Q: What does HSE give for Rb₂SnBr₄ (Cmce, No. 64)?
A: The calculated band gap Eg is 1.73 eV.

Task: estimate the r²SCAN result for monoclinic InTaO₄.
Answer: volume 12.1 Å³ per atom
Experiment gives it a volume of 11.98 Å³/atom (diffraction).

Q: What does r²SCAN give for VAlB₄ (Immm, No. 71)?
A: The theoretical density is 4.12 g/cm^3, the formation energy ΔEcp relative to the most competing phases is 22 meV/atom, the cohesive energy (E_coh) is 5.90 eV per atom and the total density of states (TDOS) at EF is 0.21 per eV per atom.

Q: What does r2SCAN+rVV10 give for Sr₂NbO₃N (Cc, No. 9)?
A: The theoretical density is 5.28 g/cm^3 and the cohesive energy (E_coh) is 6.15 eV per atom.

Q: What does r²SCAN give for Cs2Ba2SnTe (Pmc21) (no spin)?
A: The volume is 50.1 Å³ per atom.

Q: What does r²SCAN give for TlBa₂AgTe₄ (I4̄2m, No. 121) (remark: without LO-TO splitting)?
A: The maximum zone-center phonon frequency (no LO-TO splitting) is 142 1/cm.

Q: What does r²SCAN give for TiCoAs2 (P-3m1)?
A: The maximum local magnetic moment is 0.77 μ_B, the net magnetization is 0.23 T, the magnitude of the spin polarization at the Fermi level is 62 % and the min(E_non-FM) − EFM is 17 meV per magnetic atom.

Q: What does r2SCAN+rVV10 give for TiW₂NiB₃ (Cmcm, No. 63)?
A: The theoretical density is 11.84 g/cm^3, the formation energy ΔEcp relative to the most competing phases is 21 meV/atom, the cohesive energy (E_coh) is 7.15 eV per atom and the total density of states (TDOS) at EF is 0.42 per eV per atom.